Computed values

r²SCAN predicts that WNiP2 [P63/mmc] has a cell volume per atom of 13.4 A^3/atom. SG4 gives Pb3HgSnTe5 [R3m] a cell volume per atom of 31.3 A^3/atom. Experimentally, AlAgS2 (P3m1) has a volume of 18.14 Å³/atom (diffraction). MACE-MPA-0 (machine-learned potential) predicts that AlAgS2 [P3m1] has a cell volume per atom of 18.8 A^3/atom. HSE06+D3(BJ) gives HfSe3 [P21/m] (+1.5% axial strain in the [010] direction) a cell volume per atom of 22.4 A^3/atom. r²SCAN gives ordered Ta0.5Nb0.5As [Pc] a cell volume per atom of 17.5 A^3/atom. PET-OMAD-S (machine-learned potential) predicts that Zr2TaRu6Al3 [Cmmm] has a cell volume per atom of 14.8 A^3/atom. r²SCAN gives GeSe2 [Fdd2] a cell volume per atom of 30.5 A^3/atom. In experiments on unstrained Bi2Te3 (R-3m), the volume is 33.95 Å³/atom (diffraction). rVV10 predicts that rhombohedral Bi2Te3 [R-3m] (-3.6% uniaxial strain along [1-100]) has a cell volume per atom of 35.7 A^3/atom.